## NbTl₃O₄ (space group I4̄2m, tetragonal)
BEEF-vdW results
calculated bandgap energy: 1.87 eV

## C6H4BrNO (space group P21/c)
rVV10 results
calculated bandgap energy: 2.51 eV

## Re₈V (space group I4/mmm, tetragonal)
LDA results
calculated bandgap energy: 0.00 eV

## Bi₂Sr₃O₈ (space group R3̄m, rhombohedral), constrained to the Sr₃V₂O₈ lattice
LDA+U results
calculated bandgap energy: 1.44 eV

## L10 CoPt (space group P4/mmm), +4.5% biaxial strain in the (001) plane, other dimensions held
rSCAN results
calculated bandgap energy: 0.00 eV
measured: unstrained CoPt (phase not stated): band gap 0 eV (metallic, no gap)

## OsO2F4 (space group P61), +1.5% biaxial strain in the (0001) plane
DD-RSH-CAM results
calculated bandgap energy: 6.16 eV

## Ni₂Co₂GeSi (space group P4mm, tetragonal), constrained to the Pt₂Ni₂GeSi lattice
PBEsol+DMFT results
calculated bandgap energy: 0.00 eV

## Ba2CoPtN (space group P4/mmm), on the lattice of Ca2CoPtN
PBEsol+DMFT results
calculated bandgap energy: 0.00 eV

## hexagonal InGaO3 (space group P63/mmc), +1.12% shear strain between [11-20] and [0001]
DD-r2SCANH results
calculated bandgap energy: 4.12 eV
measured: unstrained InGaO3 (β-Ga2O3 type, C2/m): band gap 3.3 eV (approximate)

## AlLaPAs (space group Cm, monoclinic)
B1WC results
calculated bandgap energy: 0.73 eV

## Cr₆HfP₄ (space group P6̄m2, hexagonal)
vdW-DF3-opt1 results
calculated bandgap energy: 0.00 eV

## Ni2In-type NiMnSi
HISS results
calculated bandgap energy: 0.00 eV

## AlAg₄Sc₅ (space group P4/mmm, tetragonal), under biaxial strain of -0.75% in the (100) plane
PBEsol results
calculated bandgap energy: 0.00 eV

## SnBa₆O₈ (space group Fm3̄m, cubic), under biaxial strain of +1.5% in the (001) plane
HSE06 results
calculated bandgap energy: 2.82 eV

## sulvanite (VCu₃S₄)
DD-r2SCANH results
calculated bandgap energy: 2.10 eV
measured: band gap 1.55 eV (powder, optical spectroscopy)

## CuAgRu₆ (space group C2/m, monoclinic)
HSE06 results
calculated bandgap energy: 0.00 eV